As measured, SrMgF4 (P21) has a volume of 13.31 Å³/atom (298 K, diffraction). monoclinic SrMgF4 (#4) was studied in LAK, where its volume equals 13.2 Å³ per atom.